DFT results

HSE06 with spin-orbit coupling where it matters, over all directions predicts that the lead bismuth selenide Pb12Bi2Se15 in I4/m, tetragonal (carriers: electrons) has a CBM effective mass of 0.15 m_e.

r2SCAN gives the Pd-Bi compound PdBi in P6_3/mmc, hexagonal a mass per unit volume of 11.57 g cm⁻³, a decomposition energy (negative if stable) of -47 meV per atom, a cohesive energy per atom of 3.49 eV per atom and a DOS at the Fermi level of 0.42 per eV per atom. As measured, it has a density of 11.88 g/cm³ (sobolevskite, X-ray density).

HSE06 gives zinc-blende MnSe a computed smallest valence-to-conduction band separation at the same k-point of 3.26 eV. Experiment gives MnSe (F-43m) a band gap of 3.4 eV (film).

HSE06 gives Y2CS in Fd-3m, cubic a computed electronic band gap of 0.37 eV.

r2SCAN gives the Mg-Hf-Ti-Pt compound Mg3Hf2TiPt6 in I4/mmm, tetragonal a formation enthalpy of -1.01 eV per atom.

r2SCAN+U gives the lutetium hafnium titanium oxide Lu4HfTi3O14 in Cc, monoclinic a computed electronic band gap of 3.58 eV.

Meep, on r2SCAN with the gap of HSE06 gives spinel CdAl2S4 in Fd-3m a metalens zone efficiency at 532 nm of 59 %.

r2SCAN gives the tantalum boride Ta3B8 in Fmmm, orthorhombic a computed electronic band gap of 0.00 eV.

r2SCAN predicts that the Sc-Ta-Be compound ScTaBe7 in R-3m, rhombohedral has a bulk modulus B0 of 129 GPa.

r2SCAN+rVV10 predicts that the cesium tin antimonide Cs2SnSb2 in Ibam, orthorhombic has a magnetic moment of 0.00 μB/atom.

r2SCAN predicts that AlSb2O6 in P42/mnm has a transparency bandwidth above the lowest plasmon energy of 2.16 eV, a hyperbolic window width ΔE of 0.00 eV, a chroma C* of 16, a perceptual lightness L* of 25, a CIE a* of -2 and a CIE b* of -16.

the Bethe-Salpeter equation for an X-ray absorption spectrum (on r2SCAN's bands) predicts that Li7N2H in R-3m, rhombohedral has a BSE absorption cross-section at the first N K-edge peak of 2.17 Mb.

PBEsol predicts that the Fe-Co-Cu compound FeCo6Cu in Fm-3m, cubic has an electrical resistivity due to phonon scattering at room temperature along the least resistive direction of 3.89 uOhm cm, an average phonon-limited current spin polarization of 92 %, an unsigned mean current spin polarisation with phonon scattering alone of 92 % and a maximum spin polarization of the phonon-limited current over all directions of 92 %.

PBEsol gives the zirconium titanium nitride Zr3TiN4 in P-6m2, hexagonal a shear modulus of 169 GPa and a Young's modulus of 420 GPa.

r2SCAN gives the technetium germanide TcGe in P2_13, cubic a mass per unit volume of 9.76 g cm⁻³, a decomposition energy (negative if stable) of 14 meV per atom, a cohesive energy per atom of 5.23 eV per atom and a DOS at the Fermi level of 0.76 per eV per atom.

r2SCAN gives π-YBO3(010) surface an IP of 6.37 eV.